{"compound": "L10 FePd(110)", "space_group": "#123", "system": "3.8 Å thick", "method": "PBEsol", "mean distance to the nearest neighbour [Å]": 2.502, "distance between the film's outermost nuclei [Å]": 1.911, "shortest distance between two atoms [Å]": 2.457}
{"compound": "MnFePtNi", "space_group": "#99", "system": "neutral V_Mn center, 32-site supercell", "method": "PBEsol", "mean outward shift of the defect site's first shell of neighbours [Å]": -0.037, "largest shift of a host atom [Å]": 0.132}
{"compound": "ordered LiTa0.5Nb0.5O3", "space_group": "#148", "method": "HSE06@PBE", "remark": "doubtful: the cell's symmetry or starting geometry may have kept it from a lower structure", "calculated smallest direct gap [eV]": 4.842}
{"compound": "CsPbBr3", "space_group": "I4/mcm", "system": "(100) surface, 4.2 Å film", "method": "PBE", "ionization potential [eV]": 5.90, "lab value": "CsPbBr3 (orthorhombic perovskite, Pnma): ionisation energy 6.53 eV (film, UPS with fitted band onset)"}